First-principles data

rhombohedral Zn₂Ga₃AlO₈ (space group R-3m), +1.8% shear deformation between [1-100] and [0001] | DFT (r2SCAN) | calculated minimum vertical band gap: 3.623 eV
rhombohedral Sc₃Y₂Ga₂N₇ (space group R3m) | DFT (r2SCAN) | calculated minimum vertical band gap: 1.444 eV
rhombohedral Pb₂Zn₃S₅ (space group R3m), pressurized to 3 GPa | TASK | calculated minimum vertical band gap: 2.007 eV
Cd₄Se₃Te, sheet | hybrid DFT (HSE06) | calculated minimum vertical band gap: 0.514 eV
CuAu-ordered copper indium sulfide, biaxially strained by +1.6% in the (001) plane, cell otherwise fixed | PBE0 | calculated minimum vertical band gap: 1.156 eV | median of the optical transition energies: 5.736 eV [experimental value: unstrained CuInS2 (I-42d): band gap 1.5 eV (optical absorption and thermoreflectance)]
rhombohedral Mo₂SSeTe₂ (space group R3m) | HSE03+SOC | calculated minimum vertical band gap: 1.022 eV
rhombohedral Ar (argon) (space group R-3m) | r²SCAN+D3(BJ)-ATM | calculated minimum vertical band gap: 9.577 eV [experimental value: Ar (fcc, Fm-3m): band gap 14.2 eV]
CsAlAsH (space group P3m1), +2.4% biaxial strain in the (0001) plane | DFT-PBEsol | calculated minimum vertical band gap: 1.482 eV